tetragonal GeCuPF (P4/mmm)
functional: PET-MAD-S 1.6 (machine-learned potential)
G_VRH: 43.75 GPa
Young's modulus E in the Hill approximation: 112.8 GPa
elastic stiffness constant C11: 126.4 GPa
elastic stiffness constant C12: 40.19 GPa
elastic stiffness constant C13: 58.55 GPa
elastic stiffness constant C33: 310.1 GPa

monoclinic Zn2Mg5O7 (C2/m)
functional: rigid-ion Morse (force field)
G_VRH: 104.2 GPa
Young's modulus E in the Hill approximation: 260.5 GPa
Poisson's ratio (Voigt–Reuss–Hill average): 0.251
polycrystalline longitudinal sound velocity: 8.247 km s⁻¹
S-wave velocity of the polycrystalline material: 4.758 km s⁻¹
elastic-constant Debye temperature TD: 745.5 K

Ba2ZrPbO6 (P4/mmm)
functional: SevenNet-l3i5 (machine-learned potential)
G_VRH: 73.28 GPa
Young's modulus E in the Hill approximation: 184.2 GPa
elastic stiffness constant C11: 241.8 GPa
elastic stiffness constant C12: 69.80 GPa
elastic stiffness constant C13: 69.66 GPa
elastic stiffness constant C33: 234.2 GPa

ScN (F-43m), on the lattice of InN
functional: PET-OMAD-S (machine-learned potential)
G_VRH: 50.55 GPa
Young's modulus E in the Hill approximation: 129.8 GPa
elastic stiffness constant C11: 145.2 GPa
elastic stiffness constant C12: 77.12 GPa
elastic stiffness constant C44: 65.89 GPa

ZrNb3Si4 (Pm)
functional: PET-OMat-S (machine-learned potential)
G_VRH: 101.9 GPa
Young's modulus E in the Hill approximation: 255.7 GPa
Poisson's ratio (Voigt–Reuss–Hill average): 0.254
polycrystalline longitudinal sound velocity: 7.044 km s⁻¹
S-wave velocity of the polycrystalline material: 4.045 km s⁻¹
elastic-constant Debye temperature TD: 530.1 K

MgGeNSb (P3m1)
functional: MACE-MPA-0 (machine-learned potential)
G_VRH: 24.48 GPa
Young's modulus E in the Hill approximation: 63.00 GPa
elastic stiffness constant C11: 93.05 GPa
elastic stiffness constant C12: 39.49 GPa
elastic stiffness constant C13: 21.85 GPa
elastic stiffness constant C33: 92.07 GPa

cubic ReMgSr2S6 (Fm-3m)
functional: MACE-MPA-0 (machine-learned potential)
G_VRH: 6.30 GPa
Young's modulus E in the Hill approximation: 18.22 GPa
elastic stiffness constant C11: 91.87 GPa
elastic stiffness constant C12: 39.49 GPa
elastic stiffness constant C44: 0.95 GPa

orthorhombic Ni2Pt2Fe (Imm2)
functional: PET-OMat-S (machine-learned potential)
G_VRH: 76.87 GPa
Young's modulus E in the Hill approximation: 202.1 GPa
Poisson's ratio (Voigt–Reuss–Hill average): 0.315
polycrystalline longitudinal sound velocity: 4.472 km s⁻¹
S-wave velocity of the polycrystalline material: 2.325 km s⁻¹
elastic-constant Debye temperature TD: 328.1 K

monoclinic TiVHf2Si4 (Pm)
functional: SevenNet-0 (machine-learned potential)
G_VRH: 56.94 GPa
Young's modulus E in the Hill approximation: 151.4 GPa

hexagonal SiGe (P6_3mc), on the lattice of SiSn
functional: DFT (PBEsol)
G_VRH: 38.80 GPa
Young's modulus E in the Hill approximation: 71.45 GPa
elastic stiffness constant C11: 76.90 GPa
elastic stiffness constant C12: -4.79 GPa
elastic stiffness constant C13: -10.33 GPa
elastic stiffness constant C33: 82.14 GPa

InN
functional: DFT (PBE)
remark: doubtful
G_VRH: 52.25 GPa
Young's modulus E in the Hill approximation: 137.2 GPa
elastic stiffness constant C11: 198.8 GPa
elastic stiffness constant C12: 95.01 GPa
elastic stiffness constant C13: 76.38 GPa
elastic stiffness constant C33: 207.9 GPa
lab value: C12 104 GPa (298 K); InN (P63mc): C11 225 GPa (film, grazing-incidence inelastic x-ray scattering), C13 108 GPa (film, grazing-incidence inelastic x-ray scattering), C33 265 GPa (film, grazing-incidence inelastic x-ray scattering)

cubic Nb2BaSrO6 (Fm-3m)
functional: MACE-MPA-0 (machine-learned potential)
G_VRH: 72.61 GPa
Young's modulus E in the Hill approximation: 189.6 GPa
elastic stiffness constant C11: 308.6 GPa
elastic stiffness constant C12: 89.49 GPa
elastic stiffness constant C44: 54.83 GPa
Poisson's ratio (Voigt–Reuss–Hill average): 0.306

orthorhombic HLuO2 (Pmn2_1)
functional: r²SCAN+D4+SOC
G_VRH: 67.72 GPa
Young's modulus E in the Hill approximation: 171.3 GPa
Poisson's ratio (Voigt–Reuss–Hill average): 0.265
polycrystalline longitudinal sound velocity: 5.138 km s⁻¹
S-wave velocity of the polycrystalline material: 2.907 km s⁻¹

monoclinic Hg3MgSe4 (Pm)
functional: MACE-MPA-0 (machine-learned potential)
G_VRH: 13.24 GPa
Young's modulus E in the Hill approximation: 35.76 GPa

tetragonal Al2NP (P-4m2)
functional: DFT (PBE)
G_VRH: 63.21 GPa
Young's modulus E in the Hill approximation: 161.0 GPa
elastic stiffness constant C11: 201.8 GPa
elastic stiffness constant C12: 65.41 GPa
elastic stiffness constant C13: 93.92 GPa
elastic stiffness constant C33: 158.9 GPa

Al
functional: MACE-MPA-0 (machine-learned potential)
G_VRH: 27.56 GPa
Young's modulus E in the Hill approximation: 74.33 GPa
elastic stiffness constant C11: 115.0 GPa
elastic stiffness constant C12: 65.06 GPa
elastic stiffness constant C44: 29.42 GPa
Poisson's ratio (Voigt–Reuss–Hill average): 0.348
lab value: shear modulus 26 GPa (fcc), Young's modulus 69 GPa (293 K), C11 106.8 GPa (fcc, single crystal), C12 61 GPa (fcc, single crystal, 298 K), C44 28.4 GPa (fcc, single crystal, 298 K), Poisson's ratio 0.33 (cast)

orthorhombic TiHfGe2 (Pmma)
functional: PET-MAD-S 1.6 (machine-learned potential)
G_VRH: 36.71 GPa
Young's modulus E in the Hill approximation: 99.49 GPa
Poisson's ratio (Voigt–Reuss–Hill average): 0.355
polycrystalline longitudinal sound velocity: 4.264 km s⁻¹
S-wave velocity of the polycrystalline material: 2.022 km s⁻¹
elastic-constant Debye temperature TD: 262.5 K

orthorhombic GaIn3Sb4 (Pmm2)
functional: MACE-MPA-0 (machine-learned potential)
G_VRH: 19.38 GPa
Young's modulus E in the Hill approximation: 50.52 GPa
Poisson's ratio (Voigt–Reuss–Hill average): 0.304
Vickers hardness (empirical model): 2.926 GPa
polycrystalline longitudinal sound velocity: 3.556 km s⁻¹
S-wave velocity of the polycrystalline material: 1.888 km s⁻¹

hexagonal Na2Te (P6_3/mmc)
functional: PBE+D4
G_VRH: 8.02 GPa
Young's modulus E in the Hill approximation: 21.52 GPa
elastic stiffness constant C11: 39.58 GPa
elastic stiffness constant C12: 31.11 GPa
elastic stiffness constant C13: 11.27 GPa

tetragonal Ba8Sb4OH2 (I4/mmm)
functional: MACE-MPA-0 (machine-learned potential)
G_VRH: 17.13 GPa
Young's modulus E in the Hill approximation: 42.81 GPa
elastic stiffness constant C11: 58.89 GPa
elastic stiffness constant C12: 17.77 GPa
elastic stiffness constant C13: 11.93 GPa
elastic stiffness constant C33: 55.98 GPa

VNi3Si4 (Pm)
functional: MACE-MPA-0 (machine-learned potential)
G_VRH: 59.11 GPa
Young's modulus E in the Hill approximation: 155.9 GPa
Poisson's ratio (Voigt–Reuss–Hill average): 0.319
polycrystalline longitudinal sound velocity: 6.282 km s⁻¹
S-wave velocity of the polycrystalline material: 3.241 km s⁻¹
elastic-constant Debye temperature TD: 465.3 K

CdHgZnS3 (P3m1)
functional: PBE+D3(BJ)
G_VRH: 18.09 GPa
Young's modulus E in the Hill approximation: 49.48 GPa
elastic stiffness constant C11: 87.70 GPa
elastic stiffness constant C12: 46.66 GPa
elastic stiffness constant C13: 46.40 GPa

trigonal AlAg2Co2As (P3m1)
functional: PET-OMat-S (machine-learned potential)
G_VRH: 25.24 GPa
Young's modulus E in the Hill approximation: 69.33 GPa
elastic stiffness constant C11: 173.1 GPa
elastic stiffness constant C12: 92.39 GPa
elastic stiffness constant C13: 73.65 GPa
elastic stiffness constant C33: 83.08 GPa

orthorhombic Ni2GeSi (Pmc2_1)
functional: SevenNet-0 (machine-learned potential)
G_VRH: 35.45 GPa
Young's modulus E in the Hill approximation: 98.49 GPa